| Compound | Space group | Theory | Remark | Average volume per atom [A^3/atom] | measured |
|---|---|---|---|---|---|
| hexagonal MnPtGa | - | B3LYP | - | 16.2 | volume 15.08 Å³/atom (diffraction) |
| TlAsSe2 | No. 14 | PBEsol | - | 26.3 | volume 27.29 Å³/atom (293 K, diffraction) |
| paraelectric SbSI | - | rev-vdW-DF2 | - | 29.9 | volume 29.73 Å³/atom (diffraction) |
| Ce15B8N25 | No. 167 | revPBE | - | 12.8 | volume 13.38 Å³/atom (diffraction) |
| inverse Heusler Fe2CoSi | - | HSE06 | - | 11.7 | - |
| Th3N4 | No. 166 | AM05 | - | 16.5 | volume 16.94 Å³/atom (diffraction) |
| columbite-type CaNb2O6 | - | vdW-DF3-opt2 | - | 12.5 | volume 12.41 Å³/atom (diffraction) |
| h-LuMnO3 | No. 185 | r2SCAN | - | 11.9 | volume 11.96 Å³/atom (293 K, diffraction) |
| Ba2GdInSe5 | No. 36 | r2SCAN0 | - | 30.5 | volume 29.57 Å³/atom (153 K, diffraction) |
| perovskite PrScO3 | - | HSE06 | - | 13.1 | volume 13.01 Å³/atom (298 K, diffraction) |
| Ag8SiS6 | Pna21 | r2SCAN-L | it relaxed far from the starting structure | 20.1 | volume 19.59 Å³/atom (diffraction) |
| L12 FeNi3 | - | B3LYP | - | 11.6 | volume 11.14 Å³/atom (diffraction) |
| NaYbP2S6 | P-1 | RPBE | - | 25.6 | - |
| gamma-LiAlO2 | - | PBE0 | - | 10.4 | volume 10.43 Å³/atom (345 K, diffraction) |
| B2 ScAl | - | RPBE | - | 19.8 | - |
| Cs2CdSn3Se8 | P212121 | vdW-DF2 | - | 37.9 | volume 33.44 Å³/atom (293 K, diffraction) |